Simulation summary

MS-B86bl predicts that TaPd in P4/nmm has a heat of formation of -0.4 eV/atom.
DFT (r2SCAN) predicts that CuBi$_{2}$CrO$_{6}$ in C2/m has a DOS within ~0.4 eV of E$_{F}$ of 0.257 states/eV per atom, a spin polarization ratio near the Fermi energy of 96.16 % and a maximum local spin moment of 1.990 Bohr magnetons.
r2SCAN-L gives Zr2Mo3Ir in R-3m (+4.5% shear strain between [11-20] and [1-100]) a DOS within ~0.2 eV of E$_{F}$ of 0.774 states/eV per atom.
AM05 predicts that Mg$_{2}$Pd$_{2}$Al in Immm (+1% axial strain in the [001] direction) has a DOS within ~0.2 eV of E$_{F}$ of 0.382 states/eV per atom.
DFT (PBEsol) gives Ga3AlP3Sb in R3m a heat of formation of -0.3 eV/atom.
AM05+SOC gives Fe2AlGa3O8 in R-3m (remark: not the ground state) a net spin moment of 0.6 μB per atom.
PET-OMat-S (machine-learned potential) predicts that BaZnCd$_{3}$ in I4mm (at the lattice parameters of BaZnIn$_{3}$) has a lowest zone-center optical phonon frequency (negative if imaginary) of 43.25 cm-1.
hybrid DFT (HSE06) predicts that ScAgS$_{2}$ in P-3m1 has an electron effective mass m* of 0.55 m0.
rigid-ion Morse (force field) predicts that LiNbO3-type zinc metagermanate in R3c has an energy relative to the R-3 phase of -25.33 meV per atom.
DFT (r2SCAN) predicts that SrPbO3 in R-3 has a calculated E$_{gap}$ of 1.9 eV. Measurements on SrPbO3 (Pnma) find a band gap of 1.76 eV (optical).
DFT (PBEsol) predicts that ScAl2N3 in P3m1 (at 16 GPa) has a volume per atom of 11 Å³/atom.
SevenNet-0 (machine-learned potential) gives ScMoSnN in P-6m2 (remark: without LO-TO splitting) a highest optical phonon frequency at Γ of 431 cm-1.
GFN1-xTB (tight binding) predicts that Ag$_{2}$TeI$_{4}$ in I4/m (-1.6% (100) biaxial strain) has a lowest zone-center optical phonon frequency (negative if imaginary) of 37.59 cm-1.
Stillinger-Weber (force field) predicts that ordered ZnS$_{0.25}$Se$_{0.75}$ in P-4m2 has a volume per atom of 22 Å³/atom.
DFT (r2SCAN) predicts that Mo2AlSb3 in P-4m2 has a net spin moment of 0.3 μB per atom.
hybrid DFT (HSE06) gives YAgSeTe in R-3m a calculated min. direct gap of 2.573 eV and a m$_{h}$* (harmonic average over directions) of 0.707 m0.